Calculated properties

Ga3AlAs4 in Pm / HSE06@PBE / calculated electronic band gap: 1.44 eV; vs observed: Ga0.75Al0.25As (alloy, F-43m): band gap = 1.81 eV (film, 300 K, direct, reflectivity)
Ni6Ge2Si in P-6 / PBEsol / calculated electronic band gap: 0.00 eV
Au3TaS2Te2 in Cmm2 / HSE06@PBE / calculated electronic band gap: 1.41 eV
Al2PAs in P3m1, same cell size and shape as Ga2PAs / HSE03 / calculated electronic band gap: 2.23 eV
MgZn3O4 in P3m1, ε_biax = +2.4% in the (0001) plane / r²SCAN+D3(BJ)-ATM / calculated electronic band gap: 1.71 eV; vs observed: Mg0.25Zn0.75O (alloy, wurtzite, P63mc): band gap = 3.8 eV (film, 300 K, optical absorption)
trigonal Te, strained +3% in shear between [1-100] and [0001] / PBE+D3(BJ) / calculated electronic band gap: 0.00 eV; vs observed: unstrained Te (P3121): band gap = 0.33 eV (298 K)
WTaSe3Te in P3m1, -1.6% uniaxial strain along [11-20] / PBE+D3(BJ) / calculated electronic band gap: 0.00 eV
FeAlNP in P3m1 / HSE06 (remark: not the ground state) / calculated electronic band gap: 0.00 eV
SnWO5 in Amm2 / r²SCAN / calculated electronic band gap: 0.34 eV
WMoSi4 in C2/m, ε_biax = +2% in the (001) plane / PBE / calculated electronic band gap: 0.00 eV
Ba3HfTi2O9 in P4/mmm / PBEsol / calculated electronic band gap: 1.82 eV
NiZnSe2 in R-3m, (0001) biaxial strain, ε∥ = -2.4%, ε⊥ = 0 / PBE / calculated electronic band gap: 0.00 eV